compound  symmetry  case  functional  remark  result  experimental value
monoclinic BaTaNbO6  Cm  -  r²SCAN  without LO-TO splitting  highest-frequency Γ mode without LO–TO splitting 850 cm^-1  -
trigonal Lu2CuAl3  P3m1  cell parameters taken from Y2CuAl3  HSE  -  computed E_gap 0.00 eV  -
hexagonal HfCoP  P-62m  -  HSE  -  density of electronic states g(E) within roughly 0.2 eV on either side of the Fermi level 0.345 states/eV per atom  -
tetragonal WPtAg  P4/nmm  ε_biax = -1.2% in the (001) plane  HSEsol  -  volume 15.4 A^3/atom  -
tetragonal BeCdGeO4  I-4  -  MS0  -  volume 12.1 A^3/atom  -
tetragonal CsMg4PAs2  P4/mmm  (100) plane strained biaxially by +2%, remaining dimensions unchanged  HSE  -  computed E_gap 2.00 eV  -
L12 Ni3In  -  +1.2% [001] uniaxial strain  r²SCAN  -  lowest zone-centre optic mode frequency (negative when imaginary) 133.6 cm^-1  -
rhombohedral Mg2Co3As  R-3m  -  PBEsol+SOC  -  density of electronic states g(E) within roughly 0.2 eV on either side of the Fermi level 0.876 states/eV per atom; maximum spin magnetic moment on a single atom 0.732 μB; maximum absolute local orbital moment 0.071 μB  -
orthorhombic Hg2TeSe  Pmn21  -  r2SCAN+D3(BJ)  -  volume 30.5 A^3/atom  -
hexagonal Hf2N2Se  P63/mmc  -  HSE  -  computed E_gap 1.47 eV  -
Ba2Au3Ga  Pmm2  -  GGA-PBEsol  -  density of electronic states g(E) within roughly 0.2 eV on either side of the Fermi level 0.546 states/eV per atom  -
cubic MgTe  Fm-3m  P = 2 GPa  GAM  -  computed lowest direct bandgap 1.857 eV  MgTe (F-43m) at ambient pressure: band gap 3.5 eV (quoted in the Experimental column of Table 1)
trigonal Zr4TiNbN6  P3m1  -  r²SCAN  -  volume 11.4 A^3/atom  -
monoclinic KCl2  C2/m  -  HISS  -  lowest zone-centre optic mode frequency (negative when imaginary) 42.71 cm^-1  -
tetragonal Cs2MoF5  P4/mmm  ε_biax = -0.75% in the (001) plane  r2SCANh  not the ground state  magnetic moment per atom 0.38 μ_B/atom  -
In2Al4P5As  P3m1  -  r²SCAN  -  lowest zone-centre optic mode frequency (negative when imaginary) 42.95 cm^-1; mean high-frequency relative permittivity 8.131; long-wavelength refractive index n_∞ averaged over polarisation directions 2.852; birefringence (n_e − n_o) 0.030  -
L10 TiIr  -  -  MS-B86bl  doubtful: it includes the strain energy of another functional's geometry  heat of formation -0.89 eV/atom  -
Rh2GeSb  Pmc21  -  optB86b-vdW  -  volume 17.1 A^3/atom  -
hexagonal W4MoN5  P-6m2  -  WC  -  computed E_gap 0.00 eV  -
orthorhombic InGa2Al2As5  Imm2  -  PET-MAD-S 1.6 (machine-learned potential)  -  θ_D from elastic constants 319.7 K  -
rhombohedral In3AlAs3N  R3m  -  rVV10  -  computed E_gap 0.00 eV  -
HfSi5C6  R3  +1.5% biaxial strain in the (0001) plane  evGW@r2SCAN  -  computed E_gap 2.35 eV  -
monoclinic Y4Zr2CN5  C2/m  -  GGA-PBEsol  -  longitudinal acoustic velocity (polycrystalline average) 7.718 km s⁻¹; transverse elastic wave velocity in the polycrystal 4.689 km s⁻¹; θ_D from elastic constants 646.6 K  -
Ga3Al2AsBi4  Imm2  on the lattice of Ga3Al2AsSb4  r²SCAN  without LO-TO splitting  highest-frequency Γ mode without LO–TO splitting 342 cm^-1  -